DFT results

| compound | space group | method | volume [Å³/atom] | experimental value |
|---|---|---|---|---|
| orthorhombic cesium sulfate | - | optB88-vdW | 20.0 | volume 20.00 Å³/atom (diffraction) |
| MnPd | Pm-3m | revPBE+D3 | 14.0 | volume 15.63 Å³/atom (diffraction) |
| AlVTe2O8 | P21/c | B3LYP | 14.3 | volume 13.05 Å³/atom (298 K, diffraction) |
| orthorhombic barium orthosilicate | #62 | r²SCANh | 15.9 | volume 15.84 Å³/atom (diffraction) |
| zircon-type lutetium phosphate | #141 | HSE06 hybrid DFT | 11.6 | volume 11.45 Å³/atom (diffraction) |
| uranium trialuminide | #221 | DFT-LDA | 18.3 | volume 19.23 Å³/atom (diffraction) |
| 3R-copper indium oxide | - | revPBE+D3 | 13.9 | volume 13.60 Å³/atom (diffraction) |
| cubic spinel cadmium chromite | - | SCAN | 11.3 | volume 11.34 Å³/atom (diffraction) |
| VLaI$_{5}$O$_{16}$ | #14 | r²SCANh | 15.4 | volume 15.52 Å³/atom (293 K, diffraction) |
| rock-salt AgBr | Fm-3m | PET-OMat (a learned potential that was trained on PBE), at its own relaxed structure and not DFT's | 24.9 | volume 24.04 Å³/atom (diffraction) |
| diniobium carbide | #62 | PET-OMat (a learned potential that was trained on PBE), at its own relaxed structure and not DFT's | 14.3 | - |
| lanthanum oxybromide | #129 | r²SCANh | 21.8 | volume 21.07 Å³/atom (diffraction) |
| Ru2Ge3 | P-4c2 | r²SCANh | 15.1 | volume 14.76 Å³/atom (diffraction) |
| indium(III) chloride | #12 | PBE+D3 | 27.1 | - |
| AgTlSe$_{2}$ | #162 | DFT (PBEsol) | 27.3 | volume 28.01 Å³/atom (diffraction) |
| TlHgCl3 | Pnma | r2SCAN meta-GGA | 28.5 | - |